Calculations on the (101) surface of Zr2O (space group Pnnm) with DFT-r2SCAN yield a specific surface energy of 1.8 J m-2.
When AgTe2Tl (phase not stated) is measured, the band gap is 0.6 eV. With r²SCAN+rVV10, we obtain for AgTe2Tl (space group I-42d, no. 122) a calculated bandgap of 0.0 eV.
Calculations on BiGeNaS4 (space group P4/nnc, no. 126) with r²SCAN+rVV10 yield a theoretical density of 3.96 g/cm^3 and a cohesive energy of the solid of 3.46 eV/atom.
Calculations on Tl2Ti2O7 (space group Fd-3m) with r²SCAN, with independent particles yield an optical constant k of the film at 248 nm of 1.40 and a film refractive index at 248 nm of 1.97.
With linear response in r²SCAN, we obtain for Be2C3Hf2 (space group R-3m, no. 166) a dimensionless e-ph coupling constant of 0.20.
Calculations on the CaCo2Zn2 (211) surface (space group I4/mmm, no. 139) with DFT-r2SCAN yield an electron work function of 3.3 eV.
Calculations on AsRhSe (space group Pbca, no. 61) with r²SCAN+rVV10 yield a bulk elastic modulus of 141 GPa.
With DFT-r2SCAN, we obtain for Mg2Au (space group P6222) an ω_p,mid/ω_p,max (principal values) of 0.78, a solar absorptance α_s (flat surface) of 20 %, a daylight transmittance at a film thickness of 10 nm of 21 %, a plasmonic FOM (−Re ε/Im ε) at 300 nm of 1.65, an optical reflectance for 300 nm light of 68 % and a difference in %R between polarizations (λ = 300 nm) of 4 points.
Calculations on the AlIrRuTi (110) surface (space group F-43m, no. 216) with DFT-r2SCAN yield an electron work function of 4.6 eV.
Calculations on antiperovskite Mn3CuN (space group Pm-3m) with DFT-r2SCAN yield an average volume per atom of 12 Å^3/atom.
Calculations on Bi2C2O6 (space group I-42m, no. 121) with HSE06 with spin-orbit coupling yield an overall single-axis fraction of the VBM spin texture (HSE06) of 50 %, a valence-band-edge valley splitting calculated with HSE06 of 0.000 meV and a relative weight of the Rashba component in the HSE06 valence-band-edge spin texture of 88 %.
Calculations on Mn2O21Pb7Si6 (space group R3c, no. 161) with DFT-r2SCAN yield a bulk elastic modulus of 54 GPa.
Calculations on O4SrV2 (space group P21/c, no. 14) with r²SCAN+U yield a theoretical density of 5.32 g/cm^3 and a formation energy with respect to competing phases of 10 meV atom⁻¹.
Calculations on Ba2Sr2AsPH2 (space group P21/m) with r²SCAN+rVV10 yield an enthalpy of formation of -1.1 eV/atom.
Calculations on the InMgSbSe (122) surface (space group Pmn21, no. 31) with r²SCAN+rVV10 yield a specific surface energy of 0.6 J m-2.
Calculations on CdSb2 (space group Pna21) with r²SCAN+rVV10 yield a bulk elastic modulus of 40 GPa.
Measurements on AlAs (F-43m) find a smallest direct gap of 3.02 eV (300 K). With DFT-HSE06, we obtain for wurtzite aluminum arsenide a calculated E_g^dir of 2.55 eV.
Calculations on C5LiNb6O2 (space group R-3m, no. 166) with DFT-r2SCAN yield a theoretical density of 7.11 g/cm^3, a cohesive energy of the solid of 7.14 eV/atom and a density of states at the Fermi level of 0.25 per eV per atom.
Calculations on O9P2Sb2Tl2 (space group P21, no. 4) with DFT-r2SCAN yield an average volume per atom of 18 Å^3/atom.
Measurements on ZnSiP2 (I-42d) find a formation enthalpy of -123.9 kJ/mol, or -0.321 eV/atom. Calculations on chalcopyrite zinc silicon phosphide with DFT-HSE06 yield an enthalpy of formation of -0.4 eV/atom.
Calculations on CHfZr (space group R-3m, no. 166) with DFT-r2SCAN yield an enthalpy of formation of -0.7 eV/atom.
Calculations on Sn3Ge (space group Pmc21) (temperature: 300, bands: hse06, doping: 20) with Boltzmann transport with scattering in proportion to the density of states (r²SCAN's bands fitted to HSE06's, with spin-orbit coupling) yield an n-type Seebeck coefficient S (n = 10²⁰ cm⁻³, T = 300 K, scattering rate ∝ DOS) of -34 μV K⁻¹ and a Seebeck coefficient α at 300 K for 10²⁰ cm⁻³ hole doping with relaxation time τ ∝ 1/DOS of 26 μV K⁻¹.
Calculations on GaNaTe2 (space group Cmc21, no. 36) with DFT-r2SCAN yield a net magnetic moment μ of 0.0 μB/atom.
Calculations on AsSbZn (space group P41212, no. 92) with DFT-r2SCAN yield a theoretical density of 5.34 g/cm^3, a formation energy with respect to competing phases of 0 meV atom⁻¹ and a cohesive energy of the solid of 2.46 eV/atom.
When Bi2O3 (P-421c) is measured, the volume is 16.88 Å³/atom (diffraction). Calculations on Bi2O3 (bismuth oxide) (space group I-43d, no. 220) with DFT-r2SCAN yield an average volume per atom of 22 Å^3/atom.
Calculations on BBe16C7 (space group Fm-3m, no. 225) (compare: mixture) with BEEF-vdW against the same mixture relaxed again yield a ΔE vs. competing-phase mixture (BEEF-vdW) of 36 meV atom⁻¹.
Calculations on F5KPb2 (space group P21/c, no. 14) with DFT-r2SCAN yield a net magnetic moment μ of 0.0 μB/atom.
Calculations on alpha-NaVO3 (space group C2/c) with DFT-r2SCAN yield an elastic shear modulus of 21 GPa and a modulus of elasticity in tension of 52 GPa.
With r²SCAN+rVV10, we obtain for ErPd2In (space group Fm-3m) a bulk elastic modulus of 126 GPa.
Calculations on Cs2LiPd3RhTe6 (space group R-3m, no. 166) with r²SCAN+rVV10 yield a theoretical density of 6.38 g/cm^3 and a cohesive energy of the solid of 3.58 eV/atom.
With r²SCAN+D4, we obtain for the Se7Ti (10-3) surface (space group P21/m, no. 11) a specific surface energy of 0.2 J m-2.
With DFT-r2SCAN, we obtain for Ru3W (space group P63/mmc, no. 194) a transport spin polarisation P_t (negative for minority spin) of 0.00 %, a ħω_p (minimum over directions) of 4.73 eV, a max. eigenvalue of the ω_p tensor of 6.41 eV, a ρλ product of 7.3 10⁻¹⁶ Ω m², a ρλ figure of merit along the optimum axis of 5.0 10⁻¹⁶ Ω m² and a resistivity times electron mean free path along the axis where the product is largest of 9.7 10⁻¹⁶ Ω m².